With PBEsol, we obtain for CdPtSn in F-43m (remark: without LO-TO splitting) a highest Γ-point phonon frequency of 143 cm-1.

With PBEsol+D3, we obtain for CS2 (carbon disulphide) in Cmce (at 3 GPa) a directional harmonic mean hole mass ⟨1/m_h*⟩⁻¹ of 0.783 mₑ.

Calculations on BiNiAu6 in P4/mmm with PBEsol yield a minimum optical phonon frequency ω_min at the Γ point (imaginary modes negative) of 26.80 cm-1.

Calculations on Hg2PdCs2Cl8 in C2/m with rVV10 yield a calculated band gap of 1.6 eV.

Calculations on LuRu in Pm-3m (on the lattice of ScRu) with LDA yield a calculated band gap of 0.0 eV.

With HSE06, we obtain for HgBaSi in P63/mmc (remark: doubtful: it includes the strain energy of another functional's geometry) a ΔE_f of -0.4 eV/atom.

Calculations on PdZr3 in Pm-3n with PBEsol yield a bulk modulus B_0 of 125 GPa.

With PBEsol, we obtain for CsGeO in I4/mmm a ΔE_f of -0.9 eV/atom.

With r²SCAN, we obtain for C6H3I3 in P212121 (at 3 GPa) an electron effective mass m* of 1.26 mₑ.

With PBEsol, we obtain for Hg3Mg3Se5Te in P3m1 a V/N of 29 Å³/atom.

Calculations on CaAuBi in P4/nmm with r²SCAN yield a V/N of 27 Å³/atom. In experiments on CaAuBi (F-43m), the volume is 26.80 Å³/atom (diffraction).

Calculations on chalcopyrite silver gallium telluride (+1% biaxial strain in the (001) plane) with MACE-MPA-0 (machine-learned potential) yield an E(ε) − E(0) of 0.726 meV atom⁻¹ and an average in-plane normal stress (+ tensile, − compressive) of 0.366 GPa.